First-principles data

Crystal & Space group & System & Theory & Remark & Formation enthalpy [eV per atom] & expt. \\
\hline
α-BiClO3Se & - & - & r2SCAN+D3(BJ) & doubtful: it includes the strain energy of another functional's geometry & -1.13 & - \\
MoPd2Pt2W & Pmm2, #25 & - & PBEsol & - & -0.28 & - \\
GeSi3Ti2 & Pmm2, #25 & - & optPBE-vdW & doubtful: it includes the strain energy of another functional's geometry & -0.24 & - \\
Co4AgSe8 & F-43m & - & r2SCAN & - & -0.27 & - \\
InSn & I4_1/amd, #141 & - & rVV10 & doubtful: it includes the strain energy of another functional's geometry & 0.03 & - \\
Zr2Ag3PdSn2 & Pn-3m & - & MACE-MPA-0 (machine-learned potential) & - & -0.24 & - \\
GeSi3W2 & Amm2, #38 & - & PET-OMAD-S (machine-learned potential) & - & -0.10 & - \\
Cd2HgZn5S8 & Cm & - & HSE06 & doubtful: it includes the strain energy of another functional's geometry & -0.81 & - \\
CdKP2Rb3 & R3m, #160 & - & r2SCAN+D3(BJ) & doubtful: it includes the strain energy of another functional's geometry & -0.44 & - \\
Y2RhAl4Ge2 & I4/mmm & - & HSE06 & doubtful: it includes the strain energy of another functional's geometry & -0.89 & - \\
AgAs2PdSr & P4/nmm, #129 & - & HSE06 & doubtful: it includes the strain energy of another functional's geometry & -0.74 & - \\
Ta2W2C3Si & C2/m & - & TM & doubtful: it includes the strain energy of another functional's geometry & -0.09 & - \\
AlAs2Ga2InSb2 & C2/m, #12 & - & OFR2 & doubtful: it includes the strain energy of another functional's geometry & -0.09 & - \\
Ag2Cu3Zn & Cmmm, #65 & - & r2SCAN & - & 0.05 & - \\
BiS9SbSi3 & P6_3, #173 & - & PBEsol & - & -0.43 & - \\
MgPb7SSe7 & Cm, #8 & - & PET-OMAD-S (machine-learned potential) & - & -0.61 & - \\
Ge2SeTe & Pmc21 & sheet, 1 layer & r2SCAN+rVV10 & - & 0.03 & - \\
Ca5Mg4Y & P4/mmm, #123 & - & r2SCAN & - & -0.02 & - \\
Ba4Br2GeTe & P2/m, #10 & - & r2SCAN & - & -1.77 & - \\
AsBaTl & P3m1, #156 & - & PBEsol & - & -0.71 & - \\
Cu2GeSe3 & Cmc2_1, #36 & - & r2SCAN+D3(BJ) & doubtful: it includes the strain energy of another functional's geometry & -0.27 & Cu2GeSe3 (Cc): formation enthalpy -173.9 kJ/mol, or -0.3004 eV/atom (powder, 298 K, EMF with a solid Cu+ electrolyte) \\
SrPd2Sb & Pnma & - & PET-OMat-S (machine-learned potential) & - & -0.77 & - \\
AlMg3Zn & C2/m, #12 & - & rev-vdW-DF2 & doubtful: it includes the strain energy of another functional's geometry & 0.00 & - \\
MgPd2Sr & R-3m, #166 & - & HSE06 & doubtful: it includes the strain energy of another functional's geometry & -0.72 & - \\
Au3BaSi & I4mm, #107 & - & PBEsol & - & -0.55 & - \\
O8VW3 & Immm, #71 & - & HSE06 & doubtful: it includes the strain energy of another functional's geometry & -2.10 & - \\
As2Rh2Sr & P2_1/c, #14 & - & r2SCAN+SOC & doubtful: it includes the strain energy of another functional's geometry & -0.90 & - \\
GeLaNi & P6_3/mmc, #194 & - & LDA & doubtful: it includes the strain energy of another functional's geometry & -0.62 & - \\
AgAu3Ti2 & Imma, #74 & - & PET-OMat-S (machine-learned potential) & - & -0.29 & - \\
Al2SeSi & I-42d, #122 & - & HSE06 & doubtful: it includes the strain energy of another functional's geometry & -0.37 & - \\
Ag2GeSTe2 & Cmc2_1, #36 & - & PET-OMAD-S (machine-learned potential) & - & -0.06 & - \\
NbO5V & P2_1/m, #11 & - & MS1 & doubtful: it includes the strain energy of another functional's geometry & -2.49 & - \\